DFT results

Formula, Symmetry, Case, Functional, Result, observed
Al2 Ga9 In1 N12, "Cm, monoclinic", -, HSE06@PBE, computed VBM–CBM gap 3.3 eV, -
Nb1 S4 W1, "Cm, monoclinic", "2D sheet, 3 layers", PBE+D3(BJ), cleavage energy E_cl 0.6 J/m², -
Bi4 Ge1 Sn1 Te8, "P-1, triclinic", -, SCAN, computed VBM–CBM gap 0.5 eV, -
indium monotelluride, "R3m, rhombohedral", "2D sheet, 2 layers", RPBE+D3, computed min. direct gap 1.023 eV, "InTe (P63/mmc): band gap 2.1 eV (film, 1 layer, scanning tunnelling spectroscopy)"
Hf1 Mo2 Si6(001) surface, "C222, orthorhombic", 19.5 Å film, optB88-vdW, WF 4.5 eV, -
Ba2 Ir1 O4(001) surface, "I4/mmm, tetragonal", 13.1 Å film, LDA, surface energy per unit area 0.6 J/m², -
ordered Hf0.5Ti0.5C(010) surface, "Pmmn, orthorhombic", 6.8 Å film, PBE, WF 4.1 eV, -
Mo1 S1 Se1, "P3m1, trigonal", "2D sheet, 1 layer", PBE+D3(BJ), cleavage energy E_cl 0.6 J/m², -